DFT results

Crystal; Symmetry; Case; Theory; Remark; Cell volume per atom [Å³/atom]; experiment
Cd2Zn2S3Te; R3m; -1% biaxial strain in the (0001) plane; r2SCAN+D4; -; 23.9; -
Cd2ZnSe3; I-4m2; at 3 GPa; PET-OMat-S+D3(BJ) (machine-learned potential); -; 25.3; -
magnesium cadmium zinc sulfide MgCdZnS₃; P3m1, no. 156; -1.2% (0001) biaxial strain; r²SCAN; -; 22.1; -
La-Pd-Cu compound LaPdCu₂; R3m, no. 160; -; optB88-vdW; -; 19.6; -
Ta2PdAuAl2; C2/m; -; EAM (force field); doubtful: it relaxed to a cell whose proportions differ from the given one's by over 8%; 17.2; -
Hf-Co-Cu compound Hf₂CoCu; Fm3̄m, no. 225; -; HSE; -; 16.1; -
K₂BeGeTe₄; I4̄, no. 82; -; r²SCAN; -; 33.9; -
NaPbSeCl; R3m, no. 160; -; r²SCAN; -; 27.3; -
ditungsten nitride; P6₃/mmc, no. 194; +3% (101̄0) biaxial strain; r²SCAN; -; 12.5; -
MgZnSeS; P1, no. 1; -2.4% (001) biaxial strain; DFT-LDA; -; 21.0; -
Au-Cu-In compound AuCuIn₄; P4/mmm, no. 123; -; BLYP; -; 25.9; -
HgZn₇S₆Te₂; P3m1, no. 156; +3% (0001) biaxial strain; GGA-PBEsol; -; 22.9; -
Ti-Zn-Cu-Ga compound Ti₃Zn₂CuGa₆; C2/m, no. 12; -; HSE; -; 14.8; -
Co-Pt-Ni compound CoPt₃Ni₄; P4/mmm, no. 123; -; r²SCAN; -; 12.5; -
hexagonal tungsten disilicide; P6₂22, no. 180; -; SCAN; -; 13.2; WSi2 (I4/mmm): volume 13.48 Å³/atom (diffraction)
SrHfO3; R-3c; -; LAK; -; 13.9; -
IrPdCuGa; F-43m; -; r²SCAN; -; 13.5; -
Ta-Au-Ni compound TaAuNi₂; I4/mmm, no. 139; -; HSE; -; 13.7; -
V3Ni2; I4/mmm; -1% uniaxial strain along [001]; GGA-PBEsol; -; 11.7; -
anatase hafnia; -; pressurized to 3 GPa; r2SCAN0; -; 13.4; HfO2 (P21/c) at ambient pressure: volume 11.53 Å³/atom (diffraction)
magnesium platinum silicide MgPt₂Si₂; C2/m, no. 12; -; r2SCAN+rVV10; -; 16.4; -
BaPdGe3; I4mm; -; GGA-PBEsol; -; 21.1; -
Zn-Co-In compound ZnCo₂In; P4/mmm, no. 123; -; r²SCAN; -; 13.1; -
CsClF₆; R3̄m, no. 166; -2% uniaxial strain parallel to [112̄0]; r²SCAN; doubtful: two programs disagree under PBEsol; 17.8; -